Task: estimate the PW91 result for HfTiN2 (P4/mmm).
Answer: atomic volume 11 Å^3/atom

Task: estimate the PET-MAD-S 1.6+D3(BJ) (machine-learned potential) result for ordered InP<sub>0.5</sub>As<sub>0.5</sub> (P3m1).
Answer: atomic volume 27 Å^3/atom

Task: estimate the PET-OMat-S (machine-learned potential) result for ordered MnS<sub>0.5</sub>Se<sub>0.5</sub> (C2/m).
Answer: atomic volume 18 Å^3/atom

Task: estimate the PBEsol result for TaNb2C3 (R32) (+1.5% uniaxial strain along [0001]).
Answer: atomic volume 11 Å^3/atom

Q: What does r2SCAN give for Cu3Sn (P63/mmc) (+1.5% uniaxial strain along [1-100])?
A: The atomic volume is 14 Å^3/atom.
As measured, unstrained Cu3Sn (Cmcm) has a volume of 14.27 Å³/atom (293 K, diffraction).

Q: What does AM05 give for AlGa<sub>2</sub>P<sub>2</sub>As (P3m1)?
A: The atomic volume is 21 Å^3/atom.

Task: estimate the SevenNet-l3i5 (machine-learned potential) result for Ti3NbC4 (P-43m) (+2% uniaxial strain along [110]).
Answer: atomic volume 14 Å^3/atom

Q: What does r2SCAN+D3(BJ) give for vulcanite CuTe (Pmmn)?
A: The atomic volume is 22 Å^3/atom.
As measured, it has a volume of 22.45 Å³/atom (diffraction).

Task: estimate the PET-OMat-S (machine-learned potential) result for SnCa (Cmcm) (+2% uniaxial strain along [001]).
Answer: atomic volume 31 Å^3/atom

Task: estimate the SevenNet-0 (machine-learned potential) result for Ti<sub>2</sub>PbBaO<sub>6</sub> (Pmm2) (remark: doubtful: it relaxed to a cell whose proportions differ from the given one's by over 8%).
Answer: atomic volume 14 Å^3/atom

Q: What does AM05 give for α-SnCsI<sub>3</sub> (Pm-3m)?
A: The atomic volume is 47 Å^3/atom.
When SnCsI3 (Pnma) is measured, the volume is 43.59 Å³/atom (300 K, diffraction).

Task: estimate the MACE-MPA-0 (machine-learned potential) result for NiAg3 (P4/mmm) (-0.5% uniaxial strain along [110]).
Answer: atomic volume 16 Å^3/atom